1. K2MnCl5Br (space group I4mm): r2SCAN0 computed VBM–CBM gap 2.23 eV
2. CaMgVI6 (space group P312), (0001)-plane biaxial strain: +2%, cell clamped out of plane: HSE06+D3 computed VBM–CBM gap 3.97 eV
3. Zn2SSe (space group P-4m2), under 1.5 GPa: TM computed VBM–CBM gap 1.94 eV
4. TaZrC (space group P31m), on the lattice of TaNbC: DFT-r2SCAN computed VBM–CBM gap 0.00 eV
5. LaIr3Ge2 (space group P6/mmm): DFT-HSE06 computed VBM–CBM gap 0.00 eV
6. Cs2KMoI6 (space group Fm-3m): DFT-HSE06 computed VBM–CBM gap 2.89 eV
7. ditantalum silicide (space group I4/mcm), [100] axis strained uniaxially by +2.4%: DFT-HSE06 computed VBM–CBM gap 0.00 eV; vs experiment: unstrained Ta2Si (I4/mcm): band gap 0 eV (metallic, no gap)
8. CuPt-type InAlP2, under 6 GPa: evGW0@r2SCAN computed VBM–CBM gap 2.00 eV; vs experiment: Al0.5In0.5P (alloy, F-43m): smallest direct gap 2.61 eV (film, 6e+17 carriers per cm³, p-type cladding layer in laser structure, photoreflectance)
9. V4Pt (space group R-3m): DFT-HSE06 computed VBM–CBM gap 0.00 eV
10. beryllium selenide (space group P4/nmm): DD-r2SCANH computed VBM–CBM gap 4.33 eV; vs experiment: BeSe (adamantine, F-43m): band gap 4.3 eV (300 K)
11. D022 WNi3: PBEsol+DMFT computed VBM–CBM gap 0.00 eV
12. LaSc2InN4 (space group Pmmm), on the lattice of YSc2InN4: DFT-r2SCAN computed VBM–CBM gap 0.00 eV
13. indium monosulfide (space group Pnnm): DFT-HSE06 computed VBM–CBM gap 2.22 eV; vs experiment: band gap 2.11 eV (orthorhombic, single crystal, 10 K, optical absorption)
14. LiNa3I4 (space group I-42m): DFT-HSE06 computed VBM–CBM gap 4.88 eV
15. MoMnFeAl (space group P4mm), biaxially strained by +2.4% in the (100) plane: HSEsol computed VBM–CBM gap 0.00 eV
16. La4Se3O4 (space group Amm2): AM05 computed VBM–CBM gap 1.21 eV; vs experiment: band gap 1.89 eV (diffuse reflectance)
17. MgPb2SnSe4 (space group C2/m), at 2 GPa: M06-HF computed VBM–CBM gap 4.50 eV
18. barium zinc oxysulfide (space group P6_3mc): DSH computed VBM–CBM gap 4.37 eV; vs experiment: BaZnOS (orthorhombic): band gap 3.9 eV
19. Cd4MgSeTe4 (space group R3m): DFT-HSE06 computed VBM–CBM gap 1.40 eV
20. CoPt3Al4 (space group R3): TM computed VBM–CBM gap 0.00 eV
21. Ag3SO4F (space group P-43m), fixed Ag3SeO4F cell: DFT-PBEsol computed VBM–CBM gap 0.62 eV
22. Ag2CdGeS2Se2 (space group Fmm2): DFT-HSE06 computed VBM–CBM gap 1.18 eV
23. Cs4Pt2S2TeSe (space group Cm), under 6 GPa: DFT-HSE06 computed VBM–CBM gap 2.04 eV
24. Sr4Au4As3P (space group Imm2): PBE0 computed VBM–CBM gap 1.30 eV